Computed values

compound	space group	system	experiment	functional	remark	volume [Å³ per atom]
SnPbGe6Se6Te2	Pm, no. 6	-	-	GGA-PBEsol	-	24.2
C8H20Cl4Se2Sn	P21/c, no. 14	at a pressure of 0.5 GPa	C8H20Cl4Se2Sn (P21/c) at ambient pressure: volume = 11.92 Å³/atom (120 K, diffraction)	rVV10	-	11.3
RhCoRu2Ni2	Cm	at 16 GPa	-	r²SCAN	doubtful	11.6
L12 Ni3Fe	Pm-3m, no. 221	ε_biax = +3% in the (111) plane	unstrained Ni3Fe (Pm-3m): volume = 11.14 Å³/atom (diffraction)	rMS-RPBEl	-	11.3